Simulation summary

1. rubidium tetrachlorocuprate (Rb<sub>2</sub>CuCl<sub>4</sub>) [Cmce]: rVV10 bulk modulus 21 GPa
2. orthorhombic YFeO3 [Pnma]: r²SCAN b 7.602 Å [observed: a = 5.576, b = 7.6, c = 5.28 Å (powder XRD, on the paper's own axes)]
3. 3R-silver gallium oxide: r2SCANh bulk modulus 165 GPa [observed: bulk modulus = 169 GPa (3-layer polytype, powder, synchrotron XRD to 9.7 GPa)]
4. BaSm<sub>2</sub>ZnO<sub>5</sub> [Pnma]: PBE0 (remark: of the electrons alone, at long wavelengths) refractive index n 2.01, linear birefringence 0.0233
5. inverse spinel magnesium indium sulfide [Imma]: revPBE theoretical direct band gap 0.86 eV
6. rocksalt zirconium mononitride: r2SCAN0 shear modulus (isotropic average) 168 GPa, polycrystalline Young's modulus E 421 GPa, polycrystalline Poisson's ratio ν 0.251, c<sub>11</sub> 592 GPa, c<sub>12</sub> 127 GPa, c<sub>13</sub> 127 GPa [observed: shear modulus = 160 GPa, Young's modulus = 510 GPa (fcc), Poisson's ratio = 0.25, C11 = 471 GPa (rock salt), C12 = 88 GPa (295 K, neutron scattering)]
7. aragonite calcium carbonate: PBE+D3 theoretical direct band gap 4.23 eV
8. ceria (CeO2) [Fm-3m], on the r2SCAN structure: r2SCAN with independent particles and HSE06's gap, at 589 nm refractive index n 2.53, linear birefringence 0.000 [observed: refractive index = 2.2 (cubic, at 5000 nm)]